- Ga6N5P [Cm, monoclinic]: PET-MAD-S 1.6 (machine-learned potential) average volume per atom 12.6 Å³ per atom
- chalcopyrite AgInS2 [I-42d], -2% biaxial strain in the (110) plane: DFT-PBEsol lowest ω_opt(Γ) (< 0 if imaginary) 28.16 1/cm
- C2NbSi [P3m1, trigonal], uniaxially strained by +0.75% along [1-100]: DFT-PBEsol DOS near EF (about ±0.4 eV) 0.409 states/eV per atom, strain energy per atom 0.555 meV per atom, axial stress under uniaxial loading (tensile positive) 2.183 GPa
- AlB3N4 [Pmm2, orthorhombic], P = 4.5 GPa: B3LYP computed band gap 4.23 eV
- cubic potassium fluorosilicate [Fm-3m, cubic]: RPBE computed min. direct gap 6.918 eV [measured: optical gap 9.6 eV (powder, 7.3 K, exciton peak in synchrotron VUV luminescence excitation spectrum)]
- S3SeSnV [P3m1, trigonal]: r2SCAN+rVV10 DOS near EF (about ±0.2 eV) 0.417 states/eV per atom, DOS spin polarization near EF 75.35 %, largest local spin magnetic moment μ_spin 1.360 μB
- Al12CrMoTi2 [P4/mmm, tetragonal]: revPBE DOS near EF (about ±0.4 eV) 0.382 states/eV per atom, DOS spin polarization near EF -3.00 %, largest local spin magnetic moment μ_spin 1.973 μB
- AgAu2Ni [F-43m, cubic]: DFT-PBEsol average volume per atom 15.4 Å³ per atom